Computed values

SC16 gallium monoarsenide [Pa-3, cubic] was studied in PBEsol (remark: without LO-TO splitting), where its maximum zone-center phonon frequency (no LO-TO splitting) equals 248 cm^-1. In experiments on GaAs (F-43m), the highest zone-centre phonon is 267.5 cm⁻¹ (zone-centre TO phonon). BeZn<sub>2</sub>O<sub>3</sub> [Imm2, orthorhombic] was studied in HSE06, where its computed direct band gap equals 3.575 eV. Within HSE06, Li5HF4 [R-3m] (+1% biaxial strain in the (0001) plane) is found to have a computed band-gap energy of 6.48 eV. Within SevenNet-0 (machine-learned potential), RbScO2 [P4/nmm] (at 3 GPa) is found to have a volume per atom of 17.2 A^3/atom. Experiment gives RbScO2 (P63/mmc) at ambient pressure a volume of 14.63 Å³/atom (diffraction). NbS [P-6m2] (-2% biaxial strain in the (10-10) plane) was studied in HSE06, where its computed band-gap energy equals 0.00 eV. Within HSE06, W<sub>4</sub>Nb<sub>3</sub> [R3m, rhombohedral] is found to have a density of states N(E) averaged over approximately E<sub>F</sub> ± 0.2 eV of 0.457 states/eV per atom. Within HSE06, SrCa<sub>2</sub>SSe<sub>2</sub> [Immm, orthorhombic] (-3.6% biaxial strain parallel to (001), zero out-of-plane strain) is found to have a computed band-gap energy of 2.72 eV. Within PBEsol, ZnPb<sub>5</sub>Se<sub>6</sub> [C2/m, monoclinic] (using the CdPb<sub>5</sub>Se<sub>6</sub> cell parameters) is found to have a lowest optical phonon frequency at Γ (imaginary shown as negative) of -65.52 cm^-1. BaAg<sub>2</sub>Al [R-3m, rhombohedral] was studied in AM05, where its enthalpy of formation equals -0.22 eV/atom. HfTa<sub>3</sub>C<sub>2</sub>As<sub>2</sub> [P3m1, trigonal] was studied in PBEsol, where its single-crystal elastic constant C33 equals 388.2 GPa, its single-crystal elastic constant C44 equals 189.9 GPa, its Poisson's ratio from the Hill-averaged bulk and shear moduli equals 0.239, its longitudinal sound speed in the polycrystalline material equals 5.622 km/s, its speed of sound (shear waves, polycrystal) equals 3.293 km/s and its Debye temperature from elastic wave velocities equals 448.5 K. TiTe3 [P21/m] was studied in r2SCAN+D3(BJ), where its mean shortest distance from Te to any other atom equals 2.805 Å. Within r²SCAN, MgZnIn<sub>4</sub>O<sub>8</sub> [F-43m, cubic] is found to have a lowest optical phonon frequency at Γ (imaginary shown as negative) of 83.14 cm^-1, a Tr(κ<sub>L</sub>)/3 at 300 K of 18.40 W/m-K and an average lattice thermal conductivity of the isotopically pure crystal at 300 K of 18.51 W/m-K. hcp elemental ruthenium [P6<sub>3</sub>/mmc, hexagonal] (+3% [0001] uniaxial strain) was studied in r²SCAN, where its density of states N(E) averaged over approximately E<sub>F</sub> ± 0.2 eV equals 0.809 states/eV per atom, its mean Fermi velocity ⟨v<sub>F</sub>⟩ equals 6.600 10⁵ m/s and its axial stress under uniaxial loading (tensile positive) equals 17.38 GPa. Within HSE06, dicobalt nitride (Co<sub>2</sub>N) [Pnnm, orthorhombic] ((001) in-plane biaxial strain of +0.8%) is found to have a density of states N(E) averaged over approximately E<sub>F</sub> ± 0.2 eV of 0.420 states/eV per atom, an E(ε) − E(0) of 1.543 meV per atom and an average in-plane stress (tensile positive) of 3.555 GPa. germanium oxide (GeO<sub>2</sub>) [Ima2, orthorhombic] (+2% [100] uniaxial strain) was studied in r²SCAN, where its static dielectric constant κ equals 4.2. In the lab, unstrained GeO2 (phase not stated) shows a static permittivity of 7.44 (in the basal plane, 298 K, infrared). CaAuHg<sub>3</sub> [I4mm, tetragonal] was studied in SOGGA11, where its computed band-gap energy equals 0.00 eV. Within PET-OMAD-S (machine-learned potential), LaYP<sub>2</sub> [P4/mmm, tetragonal] is found to have a volume per atom of 24.6 A^3/atom. wurtzite BeTe [P63mc] was studied in HSE06, where its computed band-gap energy equals 2.93 eV. In experiments on BeTe (zincblende, F-43m), the band gap is 2.7 eV. Within HSE06@PBE, InAl3Sb4 [P-4m2] (on the lattice of GaAl3Sb4) is found to have a computed band-gap energy of 1.60 eV. MoPd<sub>3</sub> [I4/mmm, tetragonal] was studied in LDA (remark: doubtful: it includes the strain energy of another functional's geometry), where its enthalpy of formation equals -0.10 eV/atom. Nb<sub>6</sub>RuAlC<sub>4</sub> [P-6m2, hexagonal] was studied in PET-MAD-S 1.6 (machine-learned potential), where its G<sub>VRH</sub> equals 87.85 GPa, its Young's modulus E in the Hill approximation equals 231.4 GPa, its single-crystal elastic constant C11 equals 358.1 GPa, its single-crystal elastic constant C12 equals 110.3 GPa, its single-crystal elastic constant C13 equals 151.3 GPa and its single-crystal elastic constant C33 equals 356.1 GPa. Within PET-OMAD-S (machine-learned potential), Au<sub>3</sub>GaAlSb<sub>5</sub> [R3m, rhombohedral] (using the In<sub>3</sub>GaAlSb<sub>5</sub> cell parameters) is found to have a lowest optical phonon frequency at Γ (imaginary shown as negative) of 25.00 cm^-1. Within HISS, KYSTe [R3m] is found to have a computed direct band gap of 3.311 eV. VSi<sub>5</sub>C<sub>6</sub> [P3m1, trigonal] was studied in HSE03, where its max. atomic spin moment m<sub>s</sub> equals 1.011 μB.